Computed values

Ca1 Si3 Zn1 in I4mm, #107 was studied in PET-MAD-S 1.6 (machine-learned potential), where its mean atomic volume equals 18.1 Å^3/atom.
Within PBEsol, Al2 S1 Se2 in Cc, #9 is found to have a mean atomic volume of 23.6 Å^3/atom.
Within MACE-MPA-0 (machine-learned potential), C1 N1 Ta1 W1 in Pmn21, #31 (remark: doubtful: it relaxed to a cell whose proportions differ from the given one's by over 8%) is found to have a mean atomic volume of 10.5 Å^3/atom.
Within PET-OMat-S (machine-learned potential), Mg1 Zn5 in P-62m, #189 is found to have a mean atomic volume of 16.0 Å^3/atom.
Al9 Co2 Sr1 in P6/mmm, #191 was studied in rMS-RPBEl, where its mean atomic volume equals 17.7 Å^3/atom.
Within PBEsol, CdZn2SeTe2 in I-4m2 is found to have a mean atomic volume of 27.9 Å^3/atom.
Be2 Cd1 Hg1 S4 in I-4, #82 was studied in HSE06, where its mean atomic volume equals 19.0 Å^3/atom.
Within PET-MAD-S 1.6 (machine-learned potential), Ge1 Si1 in I212121, #24 is found to have a mean atomic volume of 21.4 Å^3/atom.
Ga6 In2 S1 Se7 in P3m1, #156 was studied in HSE06+D3(BJ), where its mean atomic volume equals 24.4 Å^3/atom.
B3 N4 Sc1 in Pm, #6 was studied in PBEsol, where its mean atomic volume equals 8.1 Å^3/atom.
Within AM05, Ag1 Mg1 Sr1 Zn1 in R3m, #160 is found to have a mean atomic volume of 25.4 Å^3/atom.
Within r2SCAN+rVV10, Cd2 Mg1 S3 in P63mc, #186 is found to have a mean atomic volume of 24.2 Å^3/atom.
In experiments on Mo1 Pt2 (Immm), the volume is 14.77 Å³/atom (diffraction). Within EAM (force field), Mo1 Pt2 in Fd-3m, #227 is found to have a mean atomic volume of 15.8 Å^3/atom.
Ga2 Ir1 Sc1 in Cmcm, #63 was studied in r2SCAN+D3(BJ)-ATM, where its mean atomic volume equals 16.5 Å^3/atom.
chalcopyrite magnesium silicon nitride (+1.5% uniaxial strain along [110]) was studied in GAM, where its mean atomic volume equals 10.7 Å^3/atom.
Within LDA, Hf3 O1 Zr1 in Pm-3m, #221 is found to have a mean atomic volume of 17.2 Å^3/atom.